compound, symmetry, system, theory, result, measured
PtZrGe2, #26, -, PET-OMat-S (machine-learned potential), lowest q = 0 optical phonon frequency ν_opt (minus sign if imaginary) 64.10 cm-1, -
CrFe2Ni, P4mm, -, PET-OMat-S (machine-learned potential), lowest q = 0 optical phonon frequency ν_opt (minus sign if imaginary) 133.1 cm-1, -
ordered In0.5Ga0.5S, #160, with the lattice vectors of InGaSe2, PBE+D3(BJ), lowest q = 0 optical phonon frequency ν_opt (minus sign if imaginary) 56.74 cm-1, -
SnPbSTe, #160, -, PET-OMAD-S (machine-learned potential), lowest q = 0 optical phonon frequency ν_opt (minus sign if imaginary) 42.09 cm-1, -
TaTiAl10, P312, -, PET-OMat-S (machine-learned potential), lowest q = 0 optical phonon frequency ν_opt (minus sign if imaginary) 124.2 cm-1, -
cubic ZrBaO3, -, under biaxial strain of +1% in the (111) plane, DFT-PBE, lowest q = 0 optical phonon frequency ν_opt (minus sign if imaginary) 75.34 cm-1, -
SnSe, -, nanosheet, DFT-PBEsol, lowest q = 0 optical phonon frequency ν_opt (minus sign if imaginary) 26.71 cm-1, -
antifluorite PbMg2, -, +3% axial strain in the [001] direction, PW91, lowest q = 0 optical phonon frequency ν_opt (minus sign if imaginary) 152.7 cm-1, -
BiSbSe2, #156, -, PET-OMat-S+D3(BJ) (machine-learned potential), lowest q = 0 optical phonon frequency ν_opt (minus sign if imaginary) 18.36 cm-1, -
ZrGeTe, P4/nmm, -1.2% uniaxial strain along [001], DFT (LDA), lowest q = 0 optical phonon frequency ν_opt (minus sign if imaginary) 93.63 cm-1, -
SnO2, #152, -, DFT (r2SCAN), lowest q = 0 optical phonon frequency ν_opt (minus sign if imaginary) 102.2 cm-1, -
ordered In0.5Ga0.5S0.25Se0.75, #156, -, PET-OMat-S+D3(BJ) (machine-learned potential), lowest q = 0 optical phonon frequency ν_opt (minus sign if imaginary) 19.42 cm-1, -
SrGeO3, R32, at 5 GPa, DFT-PBE, lowest q = 0 optical phonon frequency ν_opt (minus sign if imaginary) -49.43 cm-1, -
VLuGe4, #22, -, SevenNet-0 (machine-learned potential), lowest q = 0 optical phonon frequency ν_opt (minus sign if imaginary) 53.50 cm-1, -
ordered Ga0.5Al0.5N, #156, under biaxial strain of +1.5% in the (11-20) plane, DFT-PBE, "lowest q = 0 optical phonon frequency ν_opt (minus sign if imaginary) 180.4 cm-1; orientationally averaged electronic relative permittivity εr,∞ 5.253; isotropically averaged refractive index n(λ → ∞) 2.292", "Ga0.5Al0.5N (alloy, P63mc): electronic permittivity = 4.4 (film, in the basal plane, infrared ellipsometry)"
WLiCsO4, #82, -, DFT-PBE, "lowest q = 0 optical phonon frequency ν_opt (minus sign if imaginary) 39.30 cm-1; orientationally averaged electronic relative permittivity εr,∞ 2.499", -
ordered In0.5Ga0.5P, #115, with the lattice vectors of InGaAs2, SevenNet-l3i5 (machine-learned potential), lowest q = 0 optical phonon frequency ν_opt (minus sign if imaginary) 99.92 cm-1, -
hexagonal close-packed Zr, -, -, PET-OMat-S (machine-learned potential), lowest q = 0 optical phonon frequency ν_opt (minus sign if imaginary) 59.01 cm-1, -
graphite (C), #194, -, r2SCAN+rVV10, lowest q = 0 optical phonon frequency ν_opt (minus sign if imaginary) 46.52 cm-1, -
Zr2ScKO6, #25, -, SevenNet-0 (machine-learned potential), lowest q = 0 optical phonon frequency ν_opt (minus sign if imaginary) 69.72 cm-1, -
Cu7Ag2NiPt2, #25, -, EAM (force field), lowest q = 0 optical phonon frequency ν_opt (minus sign if imaginary) 61.68 cm-1, -
Ge3Si3N8, R3, -, DFT-PBEsol, lowest q = 0 optical phonon frequency ν_opt (minus sign if imaginary) 171.6 cm-1, -
2H-SiC, -, under biaxial strain of +0.75% in the (0001) plane, GFN1-xTB (tight binding), lowest q = 0 optical phonon frequency ν_opt (minus sign if imaginary) 231.3 cm-1, -
Fe2RuTiO6, #146, -, PET-OMat-S (machine-learned potential), lowest q = 0 optical phonon frequency ν_opt (minus sign if imaginary) 143.4 cm-1, -
V2NbHfO8, #10, -, CHGNet 0.3.0 (machine-learned potential), lowest q = 0 optical phonon frequency ν_opt (minus sign if imaginary) -529.6 cm-1, -
ordered AlAs0.5Sb0.5, #156, -, WC, lowest q = 0 optical phonon frequency ν_opt (minus sign if imaginary) 52.97 cm-1, -
LiAsF6, #148, -2% axial strain in the [11-20] direction, DFT-PBEsol, "lowest q = 0 optical phonon frequency ν_opt (minus sign if imaginary) 88.87 cm-1; orientationally averaged electronic relative permittivity εr,∞ 2.077; isotropically averaged refractive index n(λ → ∞) 1.441", -
MoS2, -, "nanosheet, uniaxial strain of -1% parallel to the shortest primitive vector", PET-OMAD-S (machine-learned potential), lowest q = 0 optical phonon frequency ν_opt (minus sign if imaginary) 264.5 cm-1, -
ordered W0.5Mo0.5SSe, #187, -, PBE+D3(BJ), lowest q = 0 optical phonon frequency ν_opt (minus sign if imaginary) 29.51 cm-1, -
CsKPb2I6, P4/mmm, -, MACE-MPA-0 (machine-learned potential), lowest q = 0 optical phonon frequency ν_opt (minus sign if imaginary) -43.58 cm-1, -
ordered In0.5Ga0.5P0.5As0.5, #25, -, AM05, lowest q = 0 optical phonon frequency ν_opt (minus sign if imaginary) 68.25 cm-1, -
ordered In0.5Al0.5As0.5Sb0.5, #156, -, DFT (LDA), lowest q = 0 optical phonon frequency ν_opt (minus sign if imaginary) 41.83 cm-1, -